First-principles data

Calculations on SbGa$_{2}$AlN$_{4}$ [Pm, monoclinic] with PBEsol yield a volume of 12.4 Å³/atom.
Calculations on Mo4GaSe8 [F-43m] (+1.2% biaxial strain in the (110) plane) with PBEsol yield a volume of 20.1 Å³/atom. In the lab, unstrained Mo4GaSe8 (F-43m) shows a volume of 20.20 Å³/atom (100 K, diffraction).
With SevenNet-0 (machine-learned potential), we obtain for Fe$_{2}$PtNi [Pmmm, orthorhombic] (+2.4% uniaxial strain along [010]) a volume of 12.4 Å³/atom.
Calculations on TaNb$_{4}$ [Fmmm, orthorhombic] with PET-OMat-S (machine-learned potential) yield a volume of 18.3 Å³/atom.
Calculations on Pt$_{3}$NiSi$_{4}$ [Pm, monoclinic] (+2% biaxial strain in the (001) plane) with PET-OMat-S (machine-learned potential) yield a volume of 14.8 Å³/atom.
Calculations on Eu3Cu4Ga7 [C2/m] with PBE+U yield a volume of 19.4 Å³/atom.
With PBEsol, we obtain for Ga$_{2}$AlAs$_{3}$ [Imm2, orthorhombic] (+1.6% uniaxial strain along [010]) a volume of 23.2 Å³/atom.
With PET-MAD-S 1.6 (machine-learned potential), we obtain for phosgenite-type Pb$_{2}$CO$_{3}$Br$_{2}$ a volume of 20.1 Å³/atom. Experiment gives Pb2CO3Br2 (P4/mbm) a volume of 19.67 Å³/atom (diffraction).
Calculations on Ca2AgGa [Amm2] with PBE yield a volume of 27.3 Å³/atom.
Calculations on MgZn4O5 [R-3m] (-1% biaxial strain in the (0001) plane) with PBEsol yield a volume of 9.6 Å³/atom.
Calculations on R8 germanium (at 2.5 GPa) with PBE yield a volume of 20.7 Å³/atom. In the lab, Ge (Fd-3m) at ambient pressure shows a volume of 22.64 Å³/atom (298 K, diffraction).
With PBE, we obtain for hcp Co [P63/mmc] (started as hcp) a volume of 10.8 Å³/atom. In the lab, it shows a volume of 11.08 Å³/atom (diffraction).
With EAM (force field), we obtain for C15 TaCo$_{2}$ (+2.4% uniaxial strain along [001]) a volume of 13.1 Å³/atom. Experimentally, unstrained TaCo2 (Fd-3m) has a volume of 12.59 Å³/atom (diffraction).
Calculations on Y$_{2}$PbZrO$_{6}$ [R32, rhombohedral] with MACE-MPA-0+D3(BJ) (machine-learned potential) yield a volume of 14.9 Å³/atom.
With r²SCAN, we obtain for Ba3ZrTi2O9 [P4mm] (+0.5% uniaxial strain along [001]) a volume of 13.6 Å³/atom.
With PBEsol, we obtain for In$_{2}$AlN$_{3}$ [Imm2, orthorhombic] (-2.4% uniaxial strain along [001]) a volume of 13.5 Å³/atom.